First-principles data

YNiC2 (Amm2, No. 38) | DFT-PBEsol | density 6.030 g/cm³ | mean distance to the nearest neighbour 1.817 Å | lattice constant a 3.555 Å | lattice constant b 4.483 Å | lattice constant c 5.931 Å | mean distance from the Y site to its 14 nearest neighbours 2.755 Å; vs measured: a = 3.572, b = 4.507, c = 6.032 Å (single crystal, 320 K, single-crystal X-ray diffraction, on the paper's own axes)
ordered Ba0.5Sr0.5Hf0.5Zr0.5O3 (F-43m, No. 216) | DFT-r2SCAN | density 6.798 g/cm³ | mean distance to the nearest neighbour 2.249 Å | lattice constant a 8.326 Å | mean distance from the Zr site to its 6 nearest neighbours 2.089 Å
KTlF4 (I4/mcm) | DFT-PBE | density 5.329 g/cm³ | lattice constant a 5.637 Å | lattice constant c 12.53 Å; vs measured: KTlF4 (P31): density 5.65 g/cm³ (measured density)
ordered Cd0.5Hg0.5S (P3m1, No. 156) | DFT-PBEsol | density 6.215 g/cm³ | mean distance to the nearest neighbour 2.535 Å | lattice constant a 4.151 Å | lattice constant c 6.752 Å | mean distance from the Hg site to its 4 nearest neighbours 2.547 Å
NiPdSi2 (P21/m, No. 11) | DFT-PBEsol | density 6.944 g/cm³ | mean distance to the nearest neighbour 2.326 Å | lattice constant a 5.373 Å | lattice constant b 3.382 Å | lattice constant c 5.824 Å | β of the conventional cell 90.48 °
ordered Ta0.5Nb0.5C (P-6m2, No. 187) | DFT-PBE | density 10.75 g/cm³ | mean distance to the nearest neighbour 2.228 Å | lattice constant a 3.146 Å | lattice constant c 10.74 Å | mean distance from the C site to its 6 nearest neighbours 2.260 Å
ZrPdTe4 (P-3m1, No. 164) | rev-vdW-DF2 | density 7.119 g/cm³ | mean distance to the nearest neighbour 2.805 Å | lattice constant a 3.996 Å | lattice constant c 11.94 Å | mean distance from the Zr site to its 6 nearest neighbours 2.918 Å
HfAu (Pm-3m, No. 221) | DFT-PBEsol | density 16.38 g/cm³ | mean distance to the nearest neighbour 2.913 Å | lattice constant a 3.364 Å | mean distance from the Au site to its 8 nearest neighbours 2.913 Å